DFT results

DD-r²SCANH with spin-orbit coupling run on BiBr3 in C2/m finished: computed band gap = 3.15 eV
HSE06 run on HRbSeSi in P21/m finished: computed band gap = 1.48 eV
HSE06 run on delafossite LaCuO2 in R-3m finished: computed band gap = 3.88 eV
HSE06 run on Cs9I3Sb2 in P-3m1 finished: computed band gap = 0.25 eV
HSE06 run on CsNO2 in Cmcm finished: computed band gap = 4.12 eV
r2SCAN run on S3SnSr in Pnma finished: computed band gap = 1.11 eV
r²SCAN+rVV10 run on Ga4AlAs5 in I-4 finished: computed band gap = 1.36 eV; vs expt.: Al0.2Ga0.8As (alloy, F-43m): band gap 1.7 eV (film, host layers of quantum well solar cell)
HSE06 run on AsSe4Tl3 in R3m finished: computed band gap = 1.29 eV
HSE06 run on InO4Sb in P2/c finished: computed band gap = 2.94 eV
HSE06 run on Tl2SrF4 in I4/mmm finished: computed band gap = 4.00 eV
HSE06 run on rhombohedral BaCeO3 finished: computed band gap = 4.13 eV; vs expt.: BaCeO3 (Pnma): band gap 4.1 eV (optical absorption)
r2SCAN run on O6UW in Fm-3m finished: computed band gap = 2.02 eV
HSE06 run on Ruddlesden–Popper O7Sr3Ti2 finished: computed band gap = 3.44 eV; vs expt.: band gap 3.22 eV (powder, photoelectrochemical photocurrent spectrum)
r2SCAN run on LaAuO2 in R-3m finished: computed band gap = 2.89 eV
r2SCAN run on LiPb2F5 in C2/m finished: computed band gap = 4.38 eV
HSE06 run on O4PdSe in C2/c finished: computed band gap = 3.30 eV